First-principles data

| crystal | symmetry | system | measured | theory | remark | result |
|---|---|---|---|---|---|---|
| AlB2-type ZrB2 | P6/mmm | Br substituting for B, 1 in 16 | - | vdW-DF-cx | doubtful: it includes the strain energy of another functional's geometry | substitution energy 8.32 eV |
| Zr2TiZn3(101) surface | P4/mmm, No. 123 | 9.2 Å film | - | HSE06 | - | calculated band gap 0.00 eV |
| Au6In2Sn | C2/m, No. 12 | - | - | r2SCAN | - | density of states within about 0.4 eV of the Fermi level 0.319 states/eV per atom |
| SrCuGe3 | Fmm2, No. 42 | - | - | r2SCAN | - | lattice constant a 6.293 Å; lattice constant b 6.336 Å; lattice constant c 10.01 Å; density 6.141 g/cm³; mean distance to the nearest neighbour 2.636 Å; mean distance from Sr to its 18 nearest neighbours 3.418 Å |
| Y5Pd4In(101) surface | P4/mmm, No. 123 | 3.4 Å film | - | PBEsol | - | work function 3.39 eV |
| TiTaNbMo6 | Fmm2, No. 42 | - | - | N12 | - | density of states within about 0.4 eV of the Fermi level 0.743 states/eV per atom |
| 1T-PtSe2 | P-3m1 | sheet, 1 layer | - | rev-vdW-DF2 | - | formation energy -0.27 eV/atom |
| TaRh4Al5 | P4/mmm, No. 123 | - | - | r2SCAN | - | lattice constant a 2.953 Å; lattice constant c 15.89 Å |
| YNi4ZnSn2 | R-3m | (11-20) surface, 10.5 Å film | - | PBEsol | - | work function 4.41 eV |
| Cs2IrCl4IBr | I4mm, No. 107 | - | - | PBEsol | - | volume 30.9 Å³/atom |
| ε-InSe | - | 2D slab, 3 layers | InSe (layered, R3m): electron affinity 4.45 eV (few layers) | rev-vdW-DF2 | - | electron affinity 5.04 eV |
| Nb2MoCrN4 | Pm, No. 6 | neutral V_N (next to 3 Mo and 3 Nb), 32-atom cell | - | HSE12 | - | net spin moment of the cell 1.213 μB; largest spin moment on one atom 2.568 μB |
| MgIn3Ga2O8 | Imm2, No. 44 | - | - | r2SCAN+D3(BJ) | - | density of states within about 0.4 eV of the Fermi level 0.093 states/eV per atom |
| fergusonite YNbO4 | C2/c, No. 15 | Pd_Nb, 1 in 8 | - | PBEsol | - | net spin moment of the cell 1 μB; largest spin moment on one atom 0.289 μB |
| TiNbMo14 | Cmmm | neutral Mo vacancy (site 6 of 6), 32-atom cell, from the pure elements | - | r2SCAN | - | formation energy 3.42 eV |
| AgZnVO4 | - | (100)-oriented slab, about 8 Å thick | - | HISS | - | calculated band gap 4.25 eV |
| Ti3Cu3S8 | R-3m, No. 166 | - | - | HSE06 | - | calculated band gap 0.00 eV |
| Ga2PSb(010) surface | C2/m, No. 12 | 7.3 Å film | - | HSE06 | doubtful | density of states within about 0.2 eV of the Fermi level 0.306 states/eV per atom |
| Al3NP2 | P3m1, No. 156 | neutral V_N (4-fold site), 36-atom cell, from the pure elements | - | PBEsol+D3 | doubtful: it includes the strain energy of another functional's geometry | formation energy 3.60 eV |
| LaGa2Al2 | I4/mmm, No. 139 | Ge_Al, 5.56% Ge | - | r2SCAN | - | density of states within about 0.4 eV of the Fermi level 0.416 states/eV per atom |
| Ca2MnI6 | - | neutral Mn_Ca in a sheet, 36-atom cell | - | PBEsol | - | net spin moment of the cell 25 μB; largest spin moment on one atom 4.519 μB |
| Co7Pd3 | P-6m2, No. 187 | - | - | PBEsol | - | elastic constant C13 134.4 GPa; elastic constant C33 393.6 GPa; elastic constant C44 78.72 GPa; largest spin moment on one atom 1.893 μB; Poisson's ratio (Hill average) 0.314 |
| ZrCoSi2 | Immm, No. 71 | Nb_Zr (14-fold site), 1 in 8 | - | HSE06 | - | density of states within about 0.4 eV of the Fermi level 0.263 states/eV per atom |
| Ir2Rh | Immm | (001) surface, 8.1 Å film | - | optB86b-vdW | - | work function 5.10 eV |